formula	space group	system	observed	method	remark	result
rhombohedral intermetallic Co2Cu3	R-3m	+1% biaxial strain in the (0001) plane	-	GGA-PBE	-	out-of-plane strain normal to (0001) -0.608 %
cubic ordered Sc0.25Al0.75N	Pm-3m	at 12 GPa	-	GGA-PBE	without LO-TO splitting	highest-frequency Γ mode without LO–TO splitting 737 cm-1
TiTe2	-	sheet	-	MS2	-	electron affinity χ 5.2 eV
AlBN2	P3m1	-2% biaxial strain in the (0001) plane	-	GW (G₀W₀@PBE)	-	theoretical direct gap Eg,dir 6.778 eV
tetragonal intermetallic Co4NiAl5	P4/m	-3.6% biaxial strain in the (001) plane	-	PW91	-	magnetic moment per atom 0.0 μB per atom
rhombohedral LaGaB2O6	R3	-	-	GGA-PBE	-	elastic modulus C33 114.5 GPa; elastic modulus C44 19.46 GPa; polycrystalline Poisson's ratio ν (Hill average) 0.344; polycrystalline longitudinal sound velocity 5.735 km s⁻¹; polycrystalline shear wave velocity 2.800 km s⁻¹; elastic Debye temperature θD 408.6 K
Ag6SiCrO8	R3	on the lattice of Ag6SiMoO8	-	PBEsol+U	doubtful: it relaxed to a cell whose proportions differ from the given one's by over 8%	theoretical Eg 0.8 eV
TaPt4S10	C2/m	-2% biaxial strain in the (100) plane	-	PBE+D3(BJ)	doubtful	density of states within about 0.4 eV of the Fermi energy 0.260 states/eV per atom
tetragonal BaSrZrSnO6	P42/m	-	-	r²SCAN	-	me* 0.50 m_e
gamma′-Ni4N	-	-	-	GGA-PBEsol	-	V/N 10 A^3/atom
trigonal Sn3Ge2Si	P3m1	-	-	GGA-PBEsol	-	formation enthalpy 0.1 eV per atom
PbCl2	P42/mnm	-	PbCl2 (Pnma): volume 25.91 Å³/atom (diffraction)	PET-MAD-S 1.6 (machine-learned potential)	-	V/N 34 A^3/atom
Mn2Fe3Pt4Ni3	Amm2	-3% uniaxial strain along [001]	-	GGA-PBE	-	density of states within about 0.4 eV of the Fermi energy 1.018 states/eV per atom; degree of spin polarisation around EF -33.50 %; largest local spin magnetic moment μ_spin 3.304 μB; energy difference ΔE with respect to the unstrained lattice 8.913 meV per atom; axial stress under uniaxial loading (tensile positive) -7.458 GPa
hexagonal CrSi2 (chromium silicide)	P6422	at 3 GPa	CrSi2 (C40, P6222) at ambient pressure: band gap 0.35 eV (single crystal)	GW (G₀W₀@PBE)	-	theoretical Eg 0.5 eV
SnSi5C3Ge3	P3m1	-0.5% uniaxial strain along [0001]	-	GFN1-xTB (tight binding)	-	density of states within about 0.4 eV of the Fermi energy 0.094 states/eV per atom; energy difference ΔE with respect to the unstrained lattice 0.236 meV per atom; axial stress under uniaxial loading (tensile positive) -0.916 GPa
PtS2 (platinum sulfide)	-	freestanding sheet	-	GGA-PBE	-	average in-plane Young's modulus Y2D 84.05 N/m